DFT results

| formula | symmetry | system | measured | method | remark | result |
|---|---|---|---|---|---|---|
| Cu3ZrS4 | P-43m | - | - | WC | doubtful: the average over energy may be far from the value at the Fermi level itself, and can even change the other way | DOS within ~0.2 eV of EF 1.032 states/eV per atom |
| NaInS2 | R3m | - | - | DFT (PBEsol) | - | minimum optical phonon frequency ω_min at the Γ point (imaginary modes negative) 106.1 cm⁻¹; mean clamped-ion dielectric constant 6.000; long-wavelength refractive index n∞ averaged over polarisation directions 2.450 |
| InO | I4/mmm | under 4 GPa pressure | - | DFT (PBEsol) | - | calculated band gap 0.88 eV |
| Ga2TeSe | P-6m2 | +1.2% uniaxial strain along [11-20] | - | vdW-DF2 | - | energy relative to the unstrained structure 0.687 meV per atom; tension-positive uniaxial stress 0.630 GPa |
| Bi3SbS4Br4 | P1 | +2.4% biaxial strain in (100), no Poisson relaxation | - | r²SCAN+D3(BJ) | - | minimum optical phonon frequency ω_min at the Γ point (imaginary modes negative) 36.31 cm⁻¹ |
| B3N2As | I-4m2 | under 2.5 GPa pressure | - | r²SCAN+rVV10 | - | atomic volume 8.1 Å3/atom |
| ordered Ge0.75Si0.25O2 | Cmmm | - | - | r2SCAN meta-GGA | without LO-TO splitting | highest phonon wavenumber at q = 0 (without LO–TO splitting) 880 cm⁻¹ |
| double perovskite Ba2MgWO6 | Fm-3m | - | - | r²SCANh | - | calculated smallest valence-to-conduction band gap at the same k-point 4.180 eV |
| cubic MgSiO3 perovskite | - | - | MgSiO3 (enstatite, Pbca): formation enthalpy = -1548.9 kJ/mol (298 K) | r2SCAN meta-GGA | - | formation enthalpy -2.60 eV per atom |
| GeSi10C | P3m1 | - | - | r2SCAN meta-GGA | without LO-TO splitting | highest phonon wavenumber at q = 0 (without LO–TO splitting) 736 cm⁻¹ |
| tetragonal PtS | - | - | volume = 18.36 Å³/atom (diffraction) | DFT (PBEsol) | - | atomic volume 18.3 Å3/atom |
| Cu2Ag | P-3m1 | - | - | r²SCAN+SOC | doubtful | DOS within ~0.2 eV of EF 0.327 states/eV per atom |